First-principles data

hcp Ni by r2SCAN+rVV10 → mean density of states in a window of roughly ±0.2 eV centred on EF 1.514 states/eV per atom, spin polarization around the Fermi energy -81.26 %, GH 93.16 GPa, Hill-averaged Young's modulus 244.9 GPa, maximum site-projected spin moment 0.721 μB, E − E_fcc 42.15 meV atom⁻¹ [measured: Ni (Fm-3m): shear modulus 78 GPa (approximate), Young's modulus 207 GPa (bulk), ordered moment 0.62 μB (for Ni, neutron scattering)]
InBN2 in Amm2 by vdW-DF-C09 → me* 0.45 m_0
ScCd in Pm-3m, in the ScPt lattice by SevenNet-l3i5 (machine-learned potential) → GH 33.75 GPa, Hill-averaged Young's modulus 94.98 GPa, elastic modulus C11 184.8 GPa, elastic modulus C12 163.4 GPa, elastic modulus C44 69.27 GPa, VRH Poisson's ratio 0.407
PtCuGa in F-43m by r2SCAN+rVV10 → mean density of states in a window of roughly ±0.2 eV centred on EF 0.394 states/eV per atom, avg. Fermi velocity vF 9.601 10⁵ m/s
Nb3V2N5 in C2/m by PET-OMat-S (machine-learned potential) (remark: not the ground state) → lowest ω_opt(Γ) (< 0 if imaginary) -96.69 cm⁻¹
ordered Hf0.5Zr0.25Ti0.25O2 in R3m, at a pressure of 8 GPa by GGA-PBE → me* 2.41 m_0
Ta2N in P63/mmc by rVV10 (remark: doubtful: it includes the strain energy of another functional's geometry) → formation energy -0.69 eV per atom [measured: Ta2N (hexagonal): formation enthalpy -64.7 kcal/mol (298 K)]
Nb2Ti3W3N8 in P3m1 by r²SCAN → mean density of states in a window of roughly ±0.4 eV centred on EF 0.328 states/eV per atom
half-Heusler TaFeSb by r²SCAN → volume 17.3 Å³ per atom
ordered Mg0.5Zn0.5Ga0.5Al1.5O4 in R3m by PET-OMat-S (machine-learned potential) → volume 10.0 Å³ per atom
epsilon-Ag3Sn, uniaxial [100] strain of +2.25% by PET-OMat-S (machine-learned potential) → volume 19.5 Å³ per atom [measured: unstrained Ag3Sn (Pmmn): volume 18.49 Å³/atom (diffraction)]
SbNbO4 in Pna21, +0.5% biaxial strain in the (001) plane by GGA-PBEsol (remark: without LO-TO splitting) → highest optical phonon frequency at Γ 879 cm⁻¹
Al2NP in P3m1, under biaxial strain of +1% in the (0001) plane, other dimensions fixed by SevenNet-l3i5 (machine-learned potential) (remark: without LO-TO splitting) → highest optical phonon frequency at Γ 609 cm⁻¹
K3Ta2NbSe9 in P4/mmm by r2SCAN+D3(BJ)-ATM → mean density of states in a window of roughly ±0.4 eV centred on EF 0.366 states/eV per atom
ordered Ge0.25Si0.75O2 in P3m1 by SevenNet-l3i5 (machine-learned potential) → volume 18.2 Å³ per atom
Sb2Te3 in C2/m by r2SCAN+D3(BJ) → volume 33.1 Å³ per atom [measured: Sb2Te3 (R-3m): volume 31.97 Å³/atom (302 K, diffraction)]
rhombohedral GeTe, uniaxial [0001] strain of +1.2% by RPBE (remark: without LO-TO splitting) → highest optical phonon frequency at Γ 152 cm⁻¹ [measured: unstrained GeTe (rhombohedral ferroelectric, R3m): highest zone-centre phonon 127 cm⁻¹ (Raman scattering)]
YMg3Si2 in P6/mmm, at a pressure of 0.5 GPa by GGA-PBE → volume 20.6 Å³ per atom
Ca2Cu6P5 in I4/mmm by PBE+D3(BJ) → calculated E_gap 0.00 eV [measured: band gap 0 eV (a metal, no gap)]
MnRh2Sn in Fm-3m, in the MnRh2Ge lattice by GGA-PBE → magnetic moment 1.14 μB per atom [measured: unstrained MnRh2Sn (L2_1, Fm-3m): saturation moment per atom 0.775 μB]
Li5MoNAs2 in P4/mmm by r²SCAN → crystal density 4.022 g/cm3, nearest-neighbor distance averaged over all atoms 2.225 Å, a 5.546 Å, length of lattice vector c 3.953 Å, mean distance d_avg of the 2 nearest atoms from the Mo site 1.976 Å
ordered Ba0.5Sr0.5Hf0.5Ti0.5O3 in Pmmm by GGA-PBEsol → volume 13.1 Å³ per atom
Al2AsSb in P3m1 by GGA-PBEsol → θD^el 316.1 K
In3P2As in I-4m2, -1.6% biaxial strain in the (100) plane by r²SCAN → length of lattice vector c 17.61 Å, crystal density 5.104 g/cm3, nearest-neighbor distance averaged over all atoms 2.555 Å, minimum distance from As to its nearest neighbors 2.600 Å, longest As–neighbour distance in the first coordination sphere 2.613 Å, strain along the (100) plane normal 1.168 %